First-principles data

1. Zn4BeSeTe4 (No. 44), +0.75% biaxial strain in the (001) plane: WC theoretical minimum vertical band gap 1.285 eV
2. ilmenite-type zinc metagermanate (No. 148): HSE06 theoretical minimum vertical band gap 4.632 eV
3. In2B3N5 (I-4m2), at 2 GPa: r2SCAN50+SOC theoretical minimum vertical band gap 4.832 eV
4. Ga7P2As2Sb3 (No. 119): HSE06 theoretical minimum vertical band gap 0.842 eV, hole effective mass (harmonic mean over directions) 0.133 m0
5. GaAl5PAs5 (P3m1), +1.2% biaxial strain in the (0001) plane: evGW0@r2SCAN theoretical minimum vertical band gap 2.249 eV
6. ytterbium oxyselenide (No. 164): PBEsol+SOC (remark: 4f levels left out) theoretical minimum vertical band gap 1.210 eV
7. Cu2CdPbS2Se2 (C2): HISS+SOC (remark: doubtful) theoretical minimum vertical band gap 0.648 eV
8. AgCu3Cl4 (No. 121), -1.6% biaxial strain in the (001) plane: HSE06 theoretical minimum vertical band gap 2.173 eV, ΔE vs. the undeformed cell 0.887 meV per atom, average in-plane normal stress (+ tensile, − compressive) -0.411 GPa
9. Ga2ZnGeN4 (No. 6), on the lattice of ZnAl2GeN4: r²SCAN theoretical minimum vertical band gap 1.580 eV; vs measured: unstrained Ga2ZnGeN4 (alloy, P63mc): band gap 3.02 eV
10. barium oxide (No. 194), started as wurtzite: rMGGAC theoretical minimum vertical band gap 2.819 eV; vs measured: BaO (NaCl type, Fm-3m): smallest direct gap 3.98 eV (single crystal, 2 K, direct gap at X point)
11. magnesium cyanamide (No. 194): r2SCAN50 theoretical minimum vertical band gap 8.353 eV
12. ZnAg2O2 (No. 72): evGW0@r2SCAN theoretical minimum vertical band gap 1.936 eV
13. orthorhombic perovskite potassium niobate: GGA-PBEsol theoretical minimum vertical band gap 2.796 eV
14. LaAsO4 (I41/a), at 1.5 GPa: PBEsol+SOC theoretical minimum vertical band gap 4.240 eV
15. MgTiF6 (Fm-3m): TPSSh theoretical minimum vertical band gap 5.979 eV
16. GaAlBP3 (P3m1), -0.75% biaxial strain in the (0001) plane: LDA theoretical minimum vertical band gap 1.162 eV
17. cesium pentafluoroaluminate (No. 123): GGA-PBEsol theoretical minimum vertical band gap 6.205 eV
18. MgCd2S2Te (P3m1): GGA-PBEsol (remark: doubtful: the gap is so narrow that the bands may be crossed or inverted) theoretical minimum vertical band gap 0.139 eV
19. InGa2BP4 (R3m), on the lattice of InGa2BAs4: HSE06 theoretical minimum vertical band gap 0.663 eV
20. In2GaAlAs4 (I-4), on the lattice of In2GaAlP4: HSE06 theoretical minimum vertical band gap 1.949 eV
21. ordered GaP0.75As0.25 (No. 215): SOGGA11-X theoretical minimum vertical band gap 3.699 eV
22. NbTlOBr4 (No. 5), at 4 GPa: RS-DDH theoretical minimum vertical band gap 1.973 eV
23. ZrGeC2 (No. 156): GGA-PBEsol theoretical minimum vertical band gap 1.183 eV
24. HgCu2SiSe4 (No. 121): HSE06 theoretical minimum vertical band gap 0.949 eV
25. RbK4CuSb2 (R-3m): PBEsol+D3 theoretical minimum vertical band gap 1.192 eV
26. CdTiSO6 (P312): HSE06 theoretical minimum vertical band gap 4.096 eV
27. Ga2ScN3 (No. 44): SCAN theoretical minimum vertical band gap 3.096 eV
28. orthorhombic barium disilicide (No. 62), +0.5% uniaxial strain along [001]: GGA-PBEsol theoretical minimum vertical band gap 0.746 eV; vs measured: BaSi2 (Pnma): smallest direct gap 1.39 eV (film, 500 nm, 295 K, direct absorption edge from photocurrent spectrum)
29. Rb2ZrCl2Br4 (C2/m), +2% uniaxial strain along [010], other dimensions held: r²SCAN theoretical minimum vertical band gap 3.311 eV
30. Zn2HgCdSe4 (No. 111), on the lattice of CdHgZn2S4: PBEsol+U theoretical minimum vertical band gap 0.775 eV
31. Cd3Mg2SeTe4 (R3m): GGA-PBEsol theoretical minimum vertical band gap 0.754 eV
32. MgAg2SiSe4 (Pmn21): HSE06 theoretical minimum vertical band gap 1.929 eV, hole effective mass (harmonic mean over directions) 0.873 m0, polycrystalline shear modulus in the Voigt-Reuss-Hill approximation 15.48 GPa, E_VRH 41.93 GPa, polycrystalline Poisson's ratio ν (Hill average) 0.354, polycrystalline longitudinal elastic wave velocity v_l 3.789 km s⁻¹